r²SCAN+D3(BJ) predicts that C6H22Cl4N2Sn (P-1) has a lattice constant a of 6.569 Å, a lattice constant b of 7.237 Å, a lattice constant c of 8.162 Å, a density of 1.760 g/cm³ and a mean distance to the nearest neighbour of 1.231 Å. In the lab, it shows a = 6.616, b = 7.37, c = 8.456 Å (single crystal, 297 K, single-crystal X-ray diffraction, on the paper's own axes). r²SCAN gives GeSnSTe (P4/mmm) a lattice constant a of 4.248 Å, a lattice constant c of 5.835 Å, a density of 5.535 g/cm³, a mean distance to the nearest neighbour of 2.918 Å, a shortest distance from Sn to its first shell of neighbours of 2.918 Å and a longest distance from Sn to its first shell of neighbours of 3.004 Å. GGA-PBEsol predicts that Fe8Ag (I4/mmm) has a lattice constant a of 8.570 Å, a lattice constant c of 2.888 Å, a density of 8.684 g/cm³ and a mean distance to the nearest neighbour of 2.399 Å. r²SCAN gives Zr4HfCrN6 (C2/m) a lattice constant a of 12.42 Å, a lattice constant b of 3.237 Å, a lattice constant c of 8.130 Å, a density of 7.277 g/cm³, a mean distance to the nearest neighbour of 2.073 Å and a β of the conventional cell of 108.4 °. r²SCAN gives TiNbMo5 (Fmm2) (uniaxial [010] strain of +1%) a lattice constant a of 3.164 Å, a lattice constant b of 4.566 Å, a lattice constant c of 31.29 Å, a density of 9.116 g/cm³, a mean distance to the nearest neighbour of 2.708 Å and a shortest distance from Ti to its first shell of neighbours of 2.718 Å. GGA-PBEsol gives Fe2Co3Cu3 (P-4m2) a lattice constant a of 3.556 Å, a lattice constant c of 6.930 Å, a density of 9.078 g/cm³, a mean distance to the nearest neighbour of 2.468 Å, a shortest distance from Fe to its first shell of neighbours of 2.452 Å and a longest distance from Fe to its first shell of neighbours of 2.515 Å. r²SCAN+rVV10 gives C3H6MoN2O6 (P21/m) (at 1.5 GPa) a lattice constant a of 7.118 Å, a lattice constant b of 6.514 Å, a lattice constant c of 8.187 Å, a density of 2.486 g/cm³, a mean distance to the nearest neighbour of 1.219 Å and a shortest distance from H to its first shell of neighbours of 0.977 Å. r²SCAN predicts that Ti6NiAl (Pm-3) has a lattice constant a of 5.008 Å, a density of 4.929 g/cm³, a mean distance to the nearest neighbour of 2.512 Å, a shortest distance from Al to its first shell of neighbours of 2.820 Å and a longest distance from Al to its first shell of neighbours of 2.820 Å. r²SCAN gives Ir12Co2Ru (I4/m) a lattice constant a of 6.025 Å, a lattice constant c of 11.46 Å, a density of 20.16 g/cm³ and a mean distance to the nearest neighbour of 2.679 Å. r²SCAN gives Mg3Cu2Zn2P4 (P-3m1) (-2.4% uniaxial strain along [11-20]) a lattice constant a of 3.922 Å, a lattice constant c of 13.53 Å, a density of 4.267 g/cm³, a mean distance to the nearest neighbour of 2.431 Å, a shortest distance from Zn to its first shell of neighbours of 2.377 Å and a longest distance from Zn to its first shell of neighbours of 2.856 Å. HSE gives La3TiO4Cl5 (Pnma) a lattice constant a of 16.87 Å, a lattice constant b of 4.056 Å, a lattice constant c of 14.75 Å, a density of 4.644 g/cm³, a mean distance to the nearest neighbour of 2.420 Å and a shortest distance from La to its first shell of neighbours of 2.269 Å. Experimentally, it has a = 16.76, b = 4.099, c = 14.634 Å (single crystal, single-crystal structure determination, on the paper's own axes). GGA-PBEsol gives CsEuTe2 (P63/mmc) (uniaxial [0001] strain of +1.2%) a lattice constant a of 4.575 Å, a lattice constant c of 17.66 Å, a density of 5.603 g/cm³, a mean distance to the nearest neighbour of 3.306 Å, a shortest distance from Cs to its first shell of neighbours of 3.778 Å and a longest distance from Cs to its first shell of neighbours of 3.778 Å. rVV10 predicts that C28H16N2 (C2/c) has a lattice constant a of 10.88 Å, a lattice constant b of 23.90 Å, a density of 1.375 g/cm³, a mean distance to the nearest neighbour of 1.170 Å, a β of the conventional cell of 97.19 ° and a shortest distance from N to its first shell of neighbours of 1.348 Å. In the lab, it shows a = 11.053, b = 23.965, c = 7.263 Å (190 K, on the paper's own axes). HSE gives Pb2Cd4Se3Te3 (Cm) a lattice constant a of 7.536 Å, a lattice constant b of 13.52 Å, a lattice constant c of 8.758 Å, a density of 6.054 g/cm³, a mean distance to the nearest neighbour of 2.782 Å and a β of the conventional cell of 114.2 °. r²SCAN predicts that L12 VCo3 (+1% (111) biaxial strain) has a lattice constant a of 3.495 Å, a density of 8.860 g/cm³, a mean distance to the nearest neighbour of 2.459 Å, a shortest distance from Co to its first shell of neighbours of 2.459 Å, a longest distance from Co to its first shell of neighbours of 2.483 Å and a strain normal to the (111) plane of -0.463 %. As measured, unstrained VCo3 (Pm-3m) has a = 3.562 Å (polycrystal, X-ray diffraction). r²SCAN+D3(BJ) gives C16H10ZnN4O2 (P-1) (at 2 GPa) a lattice constant a of 3.522 Å, a lattice constant b of 8.349 Å, a lattice constant c of 10.28 Å, a density of 2.019 g/cm³, a mean distance to the nearest neighbour of 1.196 Å and a shortest distance from C to its first shell of neighbours of 1.079 Å. GGA-PBEsol gives Bi2InSe4Cl (C2/m) a lattice constant a of 12.78 Å, a lattice constant b of 4.041 Å, a lattice constant c of 8.752 Å, a density of 7.202 g/cm³, a mean distance to the nearest neighbour of 2.804 Å and a β of the conventional cell of 115.6 °. r²SCAN predicts that MoPt5 (P-62m) has a lattice constant a of 4.814 Å, a lattice constant c of 4.574 Å, a density of 19.38 g/cm³ and a mean distance to the nearest neighbour of 2.759 Å. r²SCAN predicts that Sr4Au3Sb (I4/mmm) has a lattice constant a of 5.500 Å, a lattice constant c of 15.43 Å, a density of 7.564 g/cm³, a mean distance to the nearest neighbour of 3.313 Å, a shortest distance from Sb to its first shell of neighbours of 3.382 Å and a longest distance from Sb to its first shell of neighbours of 3.382 Å. r²SCAN gives Ti5CrMn6 (Immm) (at 10 GPa) a lattice constant a of 4.091 Å, a lattice constant b of 5.783 Å, a lattice constant c of 12.23 Å, a density of 7.124 g/cm³, a mean distance to the nearest neighbour of 2.462 Å and a shortest distance from Mn to its first shell of neighbours of 2.434 Å. HSE gives Cs3NaTe4 (Immm) a lattice constant a of 5.886 Å, a lattice constant b of 6.561 Å, a lattice constant c of 20.61 Å, a density of 3.889 g/cm³ and a mean distance to the nearest neighbour of 3.261 Å. GGA-PBEsol predicts that Mn2Fe3Co3 (R-3m) (remark: doubtful) has a lattice constant a of 2.427 Å, a lattice constant c of 47.85 Å, a density of 9.267 g/cm³ and a mean distance to the nearest neighbour of 2.415 Å. r²SCAN predicts that PdZn7 (Fm-3m) has a lattice constant a of 7.645 Å, a density of 8.384 g/cm³ and a mean distance to the nearest neighbour of 2.703 Å. r²SCAN gives Ga4NAs2P (R3m) (at 2.5 GPa) a lattice constant a of 3.751 Å, a lattice constant c of 36.83 Å, a density of 5.258 g/cm³, a mean distance to the nearest neighbour of 2.227 Å, a shortest distance from As to its first shell of neighbours of 2.353 Å and a longest distance from As to its first shell of neighbours of 2.421 Å.